Calculated properties

| formula | space group | system | method | remark | theoretical energy gap [eV] | lab value |
|---|---|---|---|---|---|---|
| CrHfCN | R3m | - | PBE | not the ground state | 0.0 | - |
| B1 In1 N1 P1 | Pmm2 | - | rev-vdW-DF2 | - | 0.0 | - |
| rock-salt PbTe | Fm-3m | - | GW (G0W0 from PBE) | - | 1.0 | band gap 0.32 eV (rock salt, 300 K, earlier experiment) |
| La1 Zn2 | Imma | +1.6% equibiaxial strain in (001) | PBEsol | - | 0.0 | - |
| VTa2NbO8 | Imm2 | - | HSE06 | - | 0.0 | - |
| Br6 K2 Pt1 | Fm3̄m | at 2 GPa | LDA | - | 0.5 | - |
| Mo4 S4 Se1 Te3 | P3m1 | sheared by +1.5% between the [112̄0] and [11̄00] axes | PBE+D3(BJ) | - | 0.0 | - |
| Al1 As4 In3 | P4̄3m | - | PBE | doubtful: the gap is so narrow that the bands may be crossed or inverted | 0.0 | - |
| As8 Ge3 K4 Na4 Si1 | C2 | -3.6% equibiaxial strain in (001) | PBE0@PBE | - | 2.1 | - |
| wurtzite MgS | P6₃mc | - | PBEsol | - | 3.3 | - |
| Ge1 O6 Si1 Ti1 | P2 | -2.4% uniaxial strain parallel to [001] | r2SCAN | - | 4.7 | - |
| Ga1 In3 N4 | Pm | - | r2SCAN | - | 0.3 | - |